Computed values

| Formula | Symmetry | Functional | Computed band gap [eV] | experimental value |
|---|---|---|---|---|
| EuPtSbO<sub>6</sub> | P-31c, trigonal | r2SCAN | 0.1 | - |
| TiNb<sub>2</sub>Pd | F-43m, cubic | r2SCAN | 0.0 | - |
| hexagonal Cd(OH)<sub>2</sub> | - | HSE06 | 3.4 | Cd(OH)2 (P-3m1): band gap 4.45 eV (nanostructure, 40 nm, optical absorption) |
| orthorhombic C10H4AgN2S8 | Pnnm, no. 58 | HSE06 | 0.0 | - |
| TiGe | Cmcm, orthorhombic | HSE06 | 0.0 | - |
| K<sub>3</sub>La<sub>2</sub>YO<sub>6</sub> | C2/m, monoclinic | r2SCAN | 4.2 | - |
| C<sub>16</sub>H<sub>18</sub>RuS<sub>2</sub> | P-1, triclinic | HSE06 | 2.9 | - |
| Li<sub>4</sub>Ni<sub>7</sub>O<sub>14</sub> | P-1, triclinic | r2SCAN+U | 0.9 | - |